TaC (Cmcm), on the lattice of TaB; PBEsol; density of states within about 0.2 eV of the Fermi level 0.497 states/eV per atom; mean Fermi velocity 6.391 10⁵ m/s; Drude plasma energy (mean over directions) 7.470 eV; resistivity times mean free path, ρλ (mean over directions) 6.436 10⁻¹⁶ Ω m² [experiment: unstrained TaC (Fm-3m): plasma energy = 7.9 eV (fit to optical phase data)]
AuIn$_{2}$ (P4/mmm, No. 123), at the lattice parameters of PdIn$_{2}$; LAK; density of states within about 0.2 eV of the Fermi level 0.317 states/eV per atom
SnReS2Se2 (P-6m2, No. 187); LDA; density of states within about 0.2 eV of the Fermi level 0.441 states/eV per atom
D022 MoNi$_{3}$; PBEsol; density of states within about 0.2 eV of the Fermi level 0.754 states/eV per atom; mean Fermi velocity 3.089 10⁵ m/s; shear modulus (Hill average) 107.8 GPa; Young's modulus (Hill average) 284.1 GPa; elastic constant C11 351.3 GPa; elastic constant C12 228.2 GPa
titanium nickelide (TiNi) (Pnma, No. 62), at the lattice parameters of TiIr; HSE06 (remark: doubtful: the average over energy may be far from the value at the Fermi level itself, and can even change the other way); density of states within about 0.2 eV of the Fermi level 0.317 states/eV per atom
Mg$_{3}$Rh$_{4}$Zr (P4/mmm, No. 123); LDA; density of states within about 0.2 eV of the Fermi level 0.362 states/eV per atom
Sr5Mg (P-62m); PBEsol (remark: doubtful: the average over energy may be far from the value at the Fermi level itself, and can even change the other way); density of states within about 0.2 eV of the Fermi level 1.076 states/eV per atom
S$_{4}$TaW$_{2}$ (C2/m, No. 12); WC; density of states within about 0.2 eV of the Fermi level 0.403 states/eV per atom